PBEsol run on LiSbS₂ (space group #15), +1.6% uniaxial strain parallel to [010] (remark: doubtful) finished: smallest first-neighbour distance of antimony = 2.559 angstrom, largest Sb–ligand distance in the first coordination shell = 2.853 angstrom
GLLB-SC run on Ge₂SSe (space group #11), -1.6% uniaxial strain parallel to [100] finished: computed lowest direct bandgap = 1.744 eV; vs experimental value: unstrained Ge2SSe (alloy, Pnma): smallest direct gap 1.38 eV (polarised absorption and photoreflectance)
HSE06@PBE run on In₂GaAlO₆ (space group #187), +0.5% (0001) biaxial strain finished: computed bandgap = 3.40 eV
HSE03 run on BaCaZr2O6 (space group P4/mmm) finished: computed lowest direct bandgap = 4.937 eV
r²SCAN run on La₂FeAlO₆ (space group #123) (remark: doubtful) finished: largest on-site spin moment = 3.687 Bohr magnetons
revPBE run on Ba₃GeSe₄ (space group #221) finished: G_VRH = 19.73 GPa, aggregate Young's modulus Y (VRH) = 49.67 GPa, C11 = 76.90 GPa, C12 = 12.98 GPa, C44 = 14.14 GPa
r²SCAN run on ZnGeP₂ (ZGP) (space group #160) finished: N(E) within ~0.2 eV of E_F = 0.091 states/eV per atom
PET-MAD-S 1.6 (machine-learned potential) run on Ge₆Si₅C (space group #156) finished: G_VRH = 52.25 GPa, aggregate Young's modulus Y (VRH) = 130.3 GPa, C11 = 153.2 GPa, C12 = 56.82 GPa, C13 = 36.67 GPa, C33 = 207.5 GPa
PBEsol run on La2AuZn (space group P4/mmm), +0.8% biaxial strain in the (001) plane finished: N(E) within ~0.2 eV of E_F = 0.952 states/eV per atom
PET-OMat-S (machine-learned potential) run on Zn2GeSiN4 (space group Pc) finished: volume = 11.1 Å³ per atom
PBEsol run on Rh2NiCu2Al5 (space group C2/m), +0.8% uniaxial strain along [010] finished: N(E) within ~0.2 eV of E_F = 0.313 states/eV per atom, energy relative to the unstrained structure = 0.584 meV per atom, uniaxial stress σ (positive in tension) = 1.747 GPa
PBE run on half-Heusler ScNiSb (space group F-43m) (remark: doubtful: the gap is so narrow that the bands may be inverted) finished: reciprocal of the direction-averaged inverse hole effective mass = 0.340 m_0
PBEsol run on monoclinic lithium metaborate, ε = -2.25% along [001], all other strain components zero finished: computed bandgap = 5.64 eV; vs experimental value: unstrained LiBO2 (P21/c): optical gap 7.56 eV (vacuum-UV transmission cutoff)
r²SCAN run on ε-Cu₃Sn (space group #59), +3.6% (001) biaxial strain (remark: doubtful) finished: energy relative to the unstrained structure = 14.49 meV per atom
r²SCAN run on Bi₅Sb₃ (space group #160) finished: a = 8.943 angstrom, c lattice constant = 12.12 angstrom, D_calc = 8.370 g/cc, average distance from each atom to its closest neighbor = 3.005 angstrom, smallest first-neighbour distance of antimony = 2.996 angstrom, largest Sb–ligand distance in the first coordination shell = 3.005 angstrom
PBE run on SnMoO5 (space group Amm2) (remark: doubtful) finished: N(E) within ~0.2 eV of E_F = 0.106 states/eV per atom
rev-vdW-DF2 run on Ga₂SbCl (space group #187), at p = 0.5 GPa finished: volumetric strain = -3.371 %
PBEsol run on GeSi₅ (space group #51) finished: computed lowest direct bandgap = 0.615 eV
r²SCAN run on Mn₂FeCo₃Ni₆ (space group #25) finished: N(E) within ~0.4 eV of E_F = 0.661 states/eV per atom, spin polarization near the Fermi level = -50.64 %, largest on-site spin moment = 3.537 Bohr magnetons
rVV10 run on VMnP₂S₆ (space group #5) (remark: doubtful) finished: reciprocal of the direction-averaged inverse hole effective mass = 2.605 m_0
LDA run on Si2CGe (space group P-4m2) finished: volume = 14.8 Å³ per atom
WC run on TaNbV (space group #74) (remark: doubtful: it includes the strain energy of another functional's geometry) finished: formation energy = 0.04 eV atom⁻¹
r²SCAN run on Ga₂NP (space group #156), +1.2% uniaxial strain parallel to [0001] finished: softest optical mode frequency at q = 0 (negative if unstable) = 98.28 cm⁻¹
rev-vdW-DF2 run on TaSi₆C₅Ge₂ (space group #160) finished: formation energy = 0.12 eV atom⁻¹
revPBE run on TiCu (space group #187), at p = 7.5 GPa finished: volume = 14.0 Å³ per atom; vs experimental value: TiCu (P4/mmm) at ambient pressure: volume 14.08 Å³/atom (diffraction)
GFN1-xTB (tight binding) run on GeSi₃ (space group #156), +1.5% (0001) biaxial strain finished: volume = 23.1 Å³ per atom
PBEsol run on Mg2SiO4 (space group Fd-3m), -3% biaxial strain in the (001) plane, other dimensions held finished: average distance from each atom to its closest neighbor = 1.757 angstrom, smallest first-neighbour distance of magnesium = 2.004 angstrom, largest Mg–ligand distance in the first coordination shell = 2.050 angstrom
PBE run on MnP-type FeAs (space group Pnma), +0.75% biaxial strain in the (100) plane finished: largest on-site spin moment = 1.236 Bohr magnetons; vs experimental value: unstrained FeAs (MnP type, Pnma): ordered moment 0.5 μB (for Fe, double-helical magnetic order)
PBEsol run on KCu₃MnS₄ (space group #215), +1.5% (001) biaxial strain, out-of-plane dimension fixed finished: average distance from each atom to its closest neighbor = 2.315 angstrom, smallest first-neighbour distance of manganese = 2.166 angstrom, largest Mn–ligand distance in the first coordination shell = 2.166 angstrom
MACE-MPA-0 (machine-learned potential) run on CuSO4 (space group F-43m), at 1.5 GPa finished: volume = 19.9 Å³ per atom; vs experimental value: CuSO4 (Pnma) at ambient pressure: volume 11.36 Å³/atom (diffraction)
PET-OMat-S (machine-learned potential) run on tetragonal barium titanium oxide, +3.6% shear, axes [110] and [001] (remark: doubtful: the cells may differ in a second way, such as a distortion that only some of them made, so their differences needn't come from the stated change) finished: energy relative to the unstrained structure = 1.906 meV per atom, shear stress component = 2.639 GPa
SevenNet-l3i5 (machine-learned potential) run on RuNiAl₂ (space group #99), +1.5% uniaxial strain parallel to [001] finished: volume = 13.0 Å³ per atom